Computed values

anatase TiO2 (I41/amd, tetragonal) by DFT-r2SCAN → highest mode slope 3.9 cm-1/GPa, highest mode Gruneisen parameter 1.18, least Gruneisen parameter of modes from 50 cm-1 -1.08, bulk modulus 190 GPa [measured: bulk modulus = 179 GPa (anatase, single crystal, 298 K, high-pressure single-crystal X-ray diffraction)]
monoclinic Mn5CrO8 (C2/m, monoclinic) by r²SCAN+U → highest mode slope 4.1 cm-1/GPa, highest mode Gruneisen parameter 1.02, least Gruneisen parameter of modes from 50 cm-1 -0.5, bulk modulus 160 GPa
rhombohedral CsMnCl3 (R-3m, rhombohedral) by r²SCAN+U+rVV10 → highest mode slope 16.2 cm-1/GPa, highest mode Gruneisen parameter 1.37, least Gruneisen parameter of modes from 50 cm-1 0.3, bulk modulus 25 GPa
Zn2TiO4 (P4322) by DFT-r2SCAN → highest mode slope 4.4 cm-1/GPa, highest mode Gruneisen parameter 1.11, least Gruneisen parameter of modes from 50 cm-1 0.1, bulk modulus 180 GPa [measured: Zn2TiO4 (alloy, Fd-3m): bulk modulus = 162 GPa (synchrotron XRD in a diamond-anvil cell)]